Formula, Space group, Method, Lattice parameter along the a axis [Å], c-axis lattice parameter [Å], experiment
MgPr₂Ni₂, "P4/mbm, No. 127", DFT (PBE), 7.523, 3.915, a = 7.544 Å (X-ray diffraction)